DFT results

rock-salt KF by r²SCAN+U → computed band gap 6.91 eV; vs lab value: band gap 10.7 eV (rocksalt)
B2 RhGa (Pm-3m) by PBE → magnetic moment per atom 0.00 μB/atom
MgZr₄Nb₅ (P4/mmm) by r2SCAN → bulk modulus B_0 103 GPa
KRuO₃ (R3̄) by HSE06 → magnetic moment per atom 0.00 μB/atom
TlCuFe₂O₄ (R3̄) by r²SCAN+rVV10 → magnetic moment per atom 0.00 μB/atom
Li₇Ag₅Se₆ (C2) by HSE06 → computed band gap 1.84 eV
Sc₂CoC₂ (Immm), no spin by r2SCAN → ρ 5.31 g/cc, cohesive energy per atom 5.85 eV per atom, N(E_F) 0.71 per eV per atom
SnSiP₂ (I4̄2d) by HSE06 → volume 21.4 A^3/atom
BaBe₂P₂ (I4/mmm) by r²SCAN+rVV10 → formation energy per atom -0.88 eV per atom
LiCrTiO4 (Imma) by HSE06 → computed lowest direct bandgap 3.63 eV
Rb2ThF6 (P-62m) by HSE06 → volume 17.7 A^3/atom; vs lab value: volume 17.29 Å³/atom (diffraction)
KMn2O(BO3) (C2) by r²SCAN+U → volume 15.6 A^3/atom
Sc2Ir5AlB2 (P4/mbm), compare: elements by LDA → volume in the local-density approximation 12.83 A^3/atom, LDA formation energy -0.946 eV per atom
CsAlF₄ (P6̄2m) by r2SCAN → formation energy per atom -3.65 eV per atom
RbLuF₄ (P6̄) by r2SCAN → ρ 6.53 g/cc, E_compound − E_competing phases 104 meV atom⁻¹, cohesive energy per atom 5.28 eV per atom
CaFeF6 (Cc), metal: Li, role: cathode, start: crystal by r²SCAN+U → Li storage capacity down to 1.5 V 511 mAh/g, relative volume change upon reaction with lithium down to 1.5 V 5 %
MnNb₂TeS₃ (Pc) by a test of r²SCAN+rVV10's magnetic order (no splitting calculated) → HSE06 mean altermagnetic band splitting 0.000 eV
HgS (Pa3̄) by PBE → magnetic moment per atom 0.00 μB/atom
TaI₃Br (Cm), gap: HSE06, wavelength: 589, thickness: 500 by an independent-particle absorption spectrum (r²SCAN+rVV10, shifted to HSE06's gap) → computed optical absorption edge minus bandgap 0.23 eV, n at 589 nm 3.18, birefringence at 589 nm 0.582
PdIF (Pc) by r²SCAN+rVV10 → magnetic moment per atom 0.00 μB/atom
LiMn₂ZnN (P4/mmm) by r2SCAN → computed band gap 0.00 eV
NiRuTaTe₂ (P2₁) by r²SCAN+rVV10, from the Fermi surface → ⟨ħω_p⟩ 1.40 eV
SrTi₂O₄ (Cmcm) by r2SCAN → ρ 5.14 g/cc, cohesive energy per atom 6.37 eV per atom
Li₃Te (Fm3̄m) by PBE → ρ 3.08 g/cc, E_compound − E_competing phases 244 meV atom⁻¹, cohesive energy per atom 2.35 eV per atom, N(E_F) 0.71 per eV per atom